Within DFT-r2SCAN, CoCu7Be8 (Pm-3m, No. 221) is found to have a mean atomic volume of 9.5 A^3/atom.
When GaO(OH) (α, Pnma) is measured, the optical gap is 5.27 eV (direct allowed transition, sol-gel dip-coated film on quartz, UV-VIS absorption). Within GW (G₀W₀@r2SCAN), beta-gallium oxyhydroxide is found to have a calculated energy gap of 6.02 eV.
Within the Bethe-Salpeter equation (on r2SCAN's bands), RbMgHF2 (Pmma, No. 51) is found to have a total oscillator strength density of the lowest-lying bright exciton of 3.82 per nm³, an exciton singlet–triplet splitting of 728.3 meV, a lowest bright exciton oscillator strength for optimally polarised light of 11.5 per nm³, a BSE binding energy of the lowest singlet exciton of 1.257 eV, an energy offset ΔE of the lowest optically bright exciton from the lowest singlet state of 0.000 meV and an energy of the first non-dark singlet exciton relative to the lowest singlet of 0.000 meV.
MgMoB3 (Cmcm) was studied in DFT-r2SCAN, where its formation enthalpy equals -0.28 eV/atom.
Na2LiVS4 (I-42m, No. 121) was studied in DFT-r2SCAN (remark: without LO-TO splitting), where its highest optical phonon frequency at Γ equals 466 cm^-1.
Within DFT-HSE06, Rb2TlH3S3 (Cm, No. 8) is found to have a calculated min. direct gap of 3.13 eV and a mass per unit volume of 3.31 g/cm3.
Experiment gives In2S3 (R-3c) a volume of 21.83 Å³/atom (diffraction). Within DFT-HSE06, indium sulfide (In2S3) (Pm, No. 6) is found to have a mean atomic volume of 32.8 A^3/atom.
BiIrBr6 (R3, No. 146) was studied in optB86b-vdW, where its mass per unit volume equals 5.97 g/cm3.